Computed values

Crystal; Space group; Functional; Volume per atom [Å^3/atom]; experiment
TiCl3; C2/m; r2SCAN+U+rVV10; 24; volume = 23.39 Å³/atom (diffraction)